Compound & Symmetry & Case & Method & Remark & Result & experimental value \\
\hline
rhombohedral FePdSi$_4$ & R$\bar{3}$m, no. 166 & palladium-site silver, 1 of 4 replaced & PBEsol & - & substitution energy 1.98 eV & - \\
hexagonal boron monoarsenide & P$\bar{6}$m2, no. 187 & nanosheet, N = 2 layers & LDA & - & cleavage energy 0.16 J/m² & - \\
HfTiGeSi$_3$ & - & (100)-oriented film, ca. 9 Å thick, in the ordered crystal's own setting, outermost Ge sites occupied by Pt & LDA & - & density of states within about 0.2 eV of the Fermi level 0.569 states/eV per atom & - \\
orthorhombic Hg$_2$Zn$_3$SeTe$_4$ & Imm2, no. 44 & (0 1 0) slab, 6.5 Å slab & SevenNet-0 (machine-learned potential) & - & surface energy 0.18 J/m² & - \\
orthorhombic HfTiSi$_2$ & Pmn2$_1$, no. 31 & - & r²SCAN & - & lattice constant a 3.698 Å; lattice constant b 6.686 Å; lattice constant c 5.127 Å & - \\
monoclinic PtNiAl$_2$ & P2$_1$, no. 4 & (1 0 0) slab, 4.7 Å slab & PBEsol & - & surface energy 1.77 J/m² & - \\
rhombohedral Mg$_3$Zn$_2$O$_5$ & R$\bar{3}$m, no. 166 & - & PBE & - & volume 9.8 Å³ per atom & - \\
orthorhombic AIS & Ama2, no. 40 & - & PBEsol & - & lattice constant a 8.185 Å; lattice constant b 8.168 Å; lattice constant c 11.46 Å; density 4.973 g/cm³; mean distance to the nearest neighbour 2.452 Å; mean distance from Ag to its 4 nearest neighbours 2.493 Å & AgInS2 (chalcopyrite, I-42d): density 5 g/cm³ (low-temperature form) \\
cubic Nb$_6$AlGa & Pm$\bar{3}$, no. 200 & neutral aluminum-on-niobium antisite defect, supercell of 32 atoms & r²SCAN & - & mean outward shift of the defect site's first shell of neighbours 0.022 Å; largest shift of a host atom 0.116 Å & - \\
tetragonal MnCoAl$_2$ & P4/mmm, no. 123 & (1 1 0) slab, 4.0 Å slab & PBEsol & - & mean distance to the nearest neighbour 2.451 Å; distance between the film's outermost nuclei 2.184 Å; shortest distance between two atoms 2.409 Å & - \\
orthorhombic ZrPtSi & Pnma, no. 62 & neutral zirconium vacancy, supercell size: 24 atoms, reference: pure elements & TPSS & doubtful: it includes the strain energy of another functional's geometry & defect formation energy 4.30 eV & - \\
orthorhombic MnCoPd$_2$ & Pmmm, no. 47 & (1 1 0) slab, 6.7 Å slab & r²SCAN & - & work function 4.57 eV & - \\
rhombohedral InGa$_2$AlO$_6$ & R3, no. 146 & indium-site zinc, 1 of 4 replaced & LDA & doubtful & net spin moment of the cell 1 μB & - \\
CaHfO2F2 & R3m & (11-20) surface, 5.6 Å film & HSE06@PBE & - & computed smallest direct gap 6.074 eV & - \\
In2SeS & R3m & - & PET-MAD-S 1.6+D3(BJ) (machine-learned potential) & - & elastic constant C44 10.64 GPa; Poisson's ratio (Hill average) 0.276 & - \\
monoclinic W$_3$MoS$_6$Se$_2$ & Pm, no. 6 & sulfur-site bromine (site 5 of 6), 1 of 12 replaced & PBE+D3(BJ) & - & lattice constant a 5.530 Å; lattice constant b 3.200 Å; lattice constant c 12.48 Å; mean distance from the doped site to its 3 nearest neighbours 2.657 Å; change in volume per atom 1.430 % & - \\
A-type lutetium(III) oxide & P$\bar{3}$m1, no. 164 & (0001) slab, 11.4 Å slab & PBEsol & - & computed band gap 3.54 eV & bulk Lu2O3 (cubic, Ia-3): band gap 5.8 eV \\
cadmium(II) telluride & - & (1 1 0) slab, 9.1 Å slab & PBE & - & electron affinity 3.93 eV & CdTe (F-43m): electron affinity 4.4 eV (approximate value) \\
α-lithia & - & - & HSE06@PBE & - & computed band gap 6.61 eV & band gap 8.0 eV \\
SrZrO3 & Pnma & Na substituting for Sr, 12.5% Na & PBE & - & lattice constant a 5.877 Å; lattice constant b 8.264 Å; lattice constant c 5.825 Å; mean distance from the doped site to its 8 nearest neighbours 2.836 Å; change in volume per atom -0.155 % & - \\
ilmenite-type magnesium metagermanate & R$\bar{3}$, no. 148 & - & SevenNet-0 (machine-learned potential) & - & volume 10.1 Å³ per atom & volume 9.67 Å³/atom (diffraction) \\
orthorhombic CsLi$_2$I$_3$ & Immm, no. 71 & - & MACE-MPA-0 (machine-learned potential) & - & volume 38.4 Å³ per atom & - \\
rhombohedral GeSiCSn & R3m, no. 160 & - & PET-OMAD-S (machine-learned potential) & - & volume 18.3 Å³ per atom & - \\
AgO & I41/a & neutral O vacancy, 32-atom cell, Ag-rich & PET-MAD-S 1.6 (machine-learned potential) & - & defect formation energy 0.88 eV & - \\